Mn2O3 [R-3] by r2SCAN meta-GGA -> largest atomic moment 3.91 μB, magnetisation 0.00 T, lead of parallel spins over the best other order -80 meV per magnetic atom; vs measured: Mn2O3 (Pbca): ordered moment 3.1 μB (for Mn, 2 K, neutron powder diffraction)
SrFe2O4 [Ama2] by PBE+U -> largest atomic moment 3.56 μB, magnetisation 0.00 T, lead of parallel spins over the best other order -361 meV per magnetic atom
TaNi3 [Pm-3m] by r2SCAN meta-GGA -> largest atomic moment 0.16 μB, magnetisation 0.19 T, size of the spin polarisation at Fermi level 65 %, lead of parallel spins over the best other order 2 meV per magnetic atom
NaMnCd3P3 [R3m] by r2SCAN+rVV10 -> largest atomic moment 4.05 μB, magnetisation 0.00 T, lead of parallel spins over the best other order -115 meV per magnetic atom